Compound, Space group, experiment, Theory, Remark, Volume per atom [Å³ per atom]
triclinic La4BiAs2Te, P-1, -, PET-OMat-S (machine-learned potential), -, 32.5
monoclinic FeMn2Pd2Ni3 intermetallic, P2/m, -, MACE-MPA-0 (machine-learned potential), not the ground state, 13.1
orthorhombic Bi2SbTe4, Imma, -, r²SCAN, -, 35.4
tetragonal yttrium scandium arsenide (YScAs), P4/nmm, -, GGA-PBEsol, -, 21.5
tetragonal barium gold oxide (Ba2AuO4), I4/mmm, -, MACE-MPA-0 (machine-learned potential), -, 17.2
Rb3LiAg2BiSb, Pm, -, r²SCAN, -, 35.8
monoclinic molybdenum tantalum niobium arsenide (Mo2TaNbAs6), Cm, -, r²SCAN, -, 18.5
rhombohedral VCo3 intermetallic, R-3m, VCo3 (P6/mmm): volume = 11.21 Å³/atom (diffraction), GGA-PBEsol, -, 10.4
hexagonal NaGeSb, P6_3mc, -, GGA-PBEsol, -, 27.4
monoclinic tantalum bismuth antimonide (Ta10BiSb), C2/m, -, r²SCAN, -, 18.7
Hf3ZrIr4Sb4, P-42m, -, LDA, -, 20.8
tetragonal Sc5AuAl4 intermetallic, P4/mmm, -, PET-OMAD-S (machine-learned potential), -, 18.8
Ni4InAuZn2, Cmmm, -, GGA-PBEsol, -, 12.9
triclinic Rb2TeSeS4, P1, -, MACE-MPA-0 (machine-learned potential), -, 34.0
orthorhombic yttrium platinum silicide (YPt2Si), Pnma, -, r2SCAN+SOC, -, 17.4
Pb3Sn2Se4Te, R3m, -, HSE, -, 29.6